Task: estimate the DFT (r2SCAN) result for ordered Zn0.5Cd0.5Te (space group Pmc2_1).
Answer: energy of formation -0.6 eV per atom

Task: estimate the HISS+SOC result for ordered PbSe0.8Te0.2 (space group R-3m) (+1% biaxial strain in the (0001) plane).
Answer: calculated smallest direct gap 0.266 eV, energy relative to the unstrained cell 1.331 meV/atom and mean in-plane stress, positive in tension 0.730 GPa

Task: estimate the DFT (PBEsol) result for ScInGa2N4 (space group C2/m).
Answer: volume 11 Å³ per atom

Q: What does PBEsol+SOC give for MnPd2 (space group C2/m) (remark: not the ground state)?
A: The net moment is 1.5 μB per atom.

Q: What does DFT (PBEsol) give for NbCu2Al (space group P63/mmc)?
A: The volume is 14 Å³ per atom.

Task: estimate the r2SCAN0 result for MgSiN2 (space group Cm).
Answer: calculated band gap 4.9 eV
As measured, MgSiN2 (wurtzite-type superstructure, orthorhombic, Pna21) has a band gap of 5.6 eV (powder, X-ray absorption and emission spectroscopy).

Q: What does DFT (r2SCAN) give for Nb5VAl2 (space group I4/mmm)?
A: The volume is 17 Å³ per atom.

Q: What does DFT (PBEsol) give for Hf2IrPd (space group Fm-3m) (on the lattice of Hf2MnPd) (remark: without LO-TO splitting)?
A: The top optical phonon is 157 cm⁻¹.